DFT results

- orthorhombic C1 N2 Ta3(010) surface in Amm2, no. 38, d_slab = 18.5 Å: PBE average distance from each atom to its closest neighbor 2.079 Å, film thickness t from the outermost nuclear positions 17.50 Å, shortest interatomic distance d_min 1.984 Å
- 2H-MoSe2, Nb replacing Mo, biaxial ε∥ = +3% on (0001), 12.5% Nb: revPBE (remark: doubtful) calculated largest energy gap near the Fermi level 0.375 eV; vs experiment: undoped MoSe2 (2H, P63/mmc): band gap = 1.08 eV (300 K, photocurrent spectroscopy)